Computed values

AM05 predicts that an ultrathin sheet of GaAlO3 (remark: doubtful) has a VBM depth below vacuum of 8.51 eV.
PBE+D4 gives the (11-20) surface of MgHg2S2Se in P3m1 (6.4 Å film) a VBM depth below vacuum of 5.79 eV.
DFT (PBEsol) gives LiZnPS4 (100) in I-4 (11.4 Å film) a VBM depth below vacuum of 6.26 eV.
DFT (PBE) gives ScAlO3 (11-20) in R3c (10.2 Å film) a VBM depth below vacuum of 6.69 eV.
DFT-LDA predicts that KInTe2 (101) in I4/mcm (11.3 Å film) has a VBM depth below vacuum of 5.01 eV.
r2SCAN meta-GGA predicts that CdZn3O4 (11-20) in P3m1 (6.6 Å film) has a VBM depth below vacuum of 6.14 eV.
PBE0@PBE gives an ultrathin sheet of MoW3S8 in R3m (1 layer) a VBM depth below vacuum of 6.39 eV.
DFT (PBE) gives the (11-20) surface of GaAlAsBi in R3m (4.3 Å film) a VBM depth below vacuum of 4.92 eV.
HSE06@PBE predicts that the (001) surface of HfSe2 in P21/c (13.2 Å film) has a VBM depth below vacuum of 5.79 eV.
HSE06@PBE predicts that Ca3S2Se (11-20) in P-6m2 (10.0 Å film) has a VBM depth below vacuum of 5.02 eV.
PBE+D4 predicts that In3P2Sb (100) in Imm2 (8.7 Å film) has a VBM depth below vacuum of 4.94 eV.
r2SCAN meta-GGA gives a sheet of Bi2Sb2SeSTe4 a VBM depth below vacuum of 5.31 eV.
r²SCAN+rVV10 predicts that rock salt PbSe (110) (11.0 Å film) has a VBM depth below vacuum of 4.59 eV.
revPBE gives cubic Ag2O (111) in Pn-3m (10.9 Å film) a VBM depth below vacuum of 4.94 eV.
DFT-LDA predicts that Tl3Cl2I (11-20) in P-6m2 (4.6 Å film) has a VBM depth below vacuum of 5.66 eV.
When CdSe (P63mc) is measured, the ionisation energy is 6.62 eV (photoemission). HSE06 hybrid DFT predicts that the (10-10) surface of wurtzite CdSe in P63mc (7.5 Å film) has a VBM depth below vacuum of 6.22 eV.
DFT (PBE) gives HfZrTi2O8 (100) in I-4m2 (10.2 Å film) a VBM depth below vacuum of 7.03 eV.
RPBE gives the (100) surface of Ag2Se in Cmcm (9.0 Å film) a VBM depth below vacuum of 5.18 eV.
In experiments on GeSe (orthorhombic (GeS-type, Pnma)), the ionisation energy is 5.47 eV (photoemission). HSE06 hybrid DFT predicts that an ultrathin sheet of orthorhombic GeSe (1 layer) has a VBM depth below vacuum of 4.79 eV.
PBE+D3 predicts that an ultrathin sheet of In3Sb3Se4S2Te3 (remark: doubtful) has a VBM depth below vacuum of 5.82 eV.
DFT (PBEsol) gives the (11-20) surface of CdCrSe2 in R3m (4.2 Å film) a VBM depth below vacuum of 4.13 eV.
DFT-LDA predicts that an ultrathin sheet of GeSb2Se2Te2 (remark: doubtful) has a VBM depth below vacuum of 5.85 eV.
r2SCAN meta-GGA predicts that the (110) surface of NbFeSb in F-43m (4.2 Å film) has a VBM depth below vacuum of 4.15 eV.
PBE0@PBE gives C3Si (11-20) in R3m (5.7 Å film) a VBM depth below vacuum of 5.93 eV.
PBE+D4 predicts that GaBP2 (11-20) in P3m1 (3.5 Å film) has a VBM depth below vacuum of 5.67 eV.
r2SCAN meta-GGA predicts that an ultrathin sheet of WSSe (remark: doubtful) has a VBM depth below vacuum of 5.29 eV.
DFT-LDA gives an ultrathin sheet of TiSSe in P-3m1 (3 layers) (remark: doubtful: the reference from which the result counts may be unsound) a VBM depth below vacuum of 6.11 eV.
PW91 gives the (100) face of YAP (YAlO3) (5.3 Å film) a VBM depth below vacuum of 5.73 eV.
PBEsol+D3(BJ) predicts that an ultrathin sheet of ZnPS3 in C2/m (1 layer) has a VBM depth below vacuum of 6.02 eV.
SCAN gives SnGeSi4 (11-20) in P3m1 (4.0 Å film, hydrogen-capped) a VBM depth below vacuum of 5.23 eV.
In experiments on CaF2 (Fm-3m), the ionisation energy is 11.96 eV (printed as work function, counted from valence band top). PBE0@PBE gives CaF2 (001) in Pnma (7.0 Å film) a VBM depth below vacuum of 10.28 eV.
optB88-vdW predicts that LiScS2 (11-20) in R-3m (3.7 Å film) has a VBM depth below vacuum of 6.35 eV.